Computed values

When a neutral Zn vacancy (site 1 of 3) in MgZn5O6 (R3) (24-atom cell) is calculated with GGA-PBEsol (remark: doubtful: the moment doesn't fit the electron count, so bands are partly filled on this k-mesh), the calculated widest gap near the Fermi level is 1.337 eV and the calculated gap between filled and empty levels is 0.000 eV.

We ran HSE on a neutral vacant K site in KMgP (P4/nmm) (24-atom cell) (remark: doubtful) and found that its calculated widest gap near the Fermi level is 2.496 eV and its net spin moment of the cell is 1 μB.

When KPd₂O₃ (R3̄m) is calculated with revPBE, the calculated widest gap near the Fermi level is 0.359 eV and the calculated gap between filled and empty levels is 0.359 eV.

We ran HSE06@PBE on InAlO₃ (P1) and found that its calculated widest gap near the Fermi level is 3.350 eV and its calculated gap between filled and empty levels is 3.350 eV.

When RbInS2 (I4/mcm) is calculated with HSE06@PBE, the calculated widest gap near the Fermi level is 3.163 eV and the calculated gap between filled and empty levels is 3.163 eV.

When a neutral Te vacancy (site 4 of 4) in WMo3Te8 (Imm2) (24-atom cell) is calculated with rVV10, the calculated widest gap near the Fermi level is 0.226 eV and the calculated gap between filled and empty levels is 0.226 eV.

When a N dopant on an O site (site 1 of 4) in HfSi₃O₈ (C2) (1 in 16) is calculated with HSE06@PBE, the calculated widest gap near the Fermi level is 3.106 eV, the calculated gap between filled and empty levels is 2.534 eV, the net spin moment of the cell is 1 μB and the largest spin moment on one atom is 0.273 μB.

When a Fe dopant on a Mg site in B3 MgSe (1 in 27) is calculated with r²SCAN, the calculated widest gap near the Fermi level is 1.603 eV and the calculated gap between filled and empty levels is 0.000 eV. When undoped MgSe (zinc blende, F-43m) is measured, the band gap is 4.05 eV (300 K).

We ran DFT-LDA on a neutral vacant Ga site in YIn₂GaN₄ (Cm) (32-atom cell) and found that its calculated widest gap near the Fermi level is 0.355 eV and its calculated gap between filled and empty levels is 0.000 eV.

When a Sn dopant on a Bi site (site 2 of 2) in Bi₂FeAlO₆ (R3) (1 in 8) is calculated with B3LYP (remark: not the ground state), the calculated widest gap near the Fermi level is 1.848 eV, the calculated gap between filled and empty levels is 0.812 eV, the net spin moment of the cell is 19 μB and the largest spin moment on one atom is 4.119 μB.

When a Hg dopant on a Ga site (6-fold site) in In₂Ga₂GeO₈ (P1) (1 in 4) is calculated with GGA-PBEsol, the calculated widest gap near the Fermi level is 0.622 eV and the calculated gap between filled and empty levels is 0.325 eV.

We ran HSEsol on a P dopant on an O site (site 1 of 3) in a sheet of MoO₃ (8.33% P) and found that its calculated widest gap near the Fermi level is 1.745 eV, its calculated gap between filled and empty levels is 1.745 eV, its net spin moment of the cell is 1 μB and its largest spin moment on one atom is 0.419 μB.

When a Ge dopant on an Al site in BaAl₂TiO₆ (R3̄) (1 in 8) is calculated with PW91, the calculated widest gap near the Fermi level is 3.020 eV and the calculated gap between filled and empty levels is 0.096 eV.

When a neutral vacant Al site (next to 3 As and 1 P) in Al₃AsP₂ (P3m1) (24-atom cell) is calculated with GGA-PBEsol, the calculated widest gap near the Fermi level is 0.826 eV and the calculated gap between filled and empty levels is 0.000 eV.

We ran GGA-PBE on a neutral O vacancy (next to 2 Nb) in La3NbO7 (Cmcm) (44-atom cell) and found that its calculated widest gap near the Fermi level is 2.215 eV and its calculated gap between filled and empty levels is 0.514 eV. Experiment gives undoped La3NbO7 (phase not stated) a band gap of 3.9 eV (powder).

When B substituting for Zn (next to 4 S) in CdZnSSe (R3m) (1 in 8) is calculated with PBE+D4, the calculated widest gap near the Fermi level is 0.646 eV and the calculated gap between filled and empty levels is 0.000 eV. In the lab, Cd0.5Zn0.5S0.5Se0.5 (wurtzite, P63mc) shows a band gap of 2.45 eV (film, 300 K, optical transmission).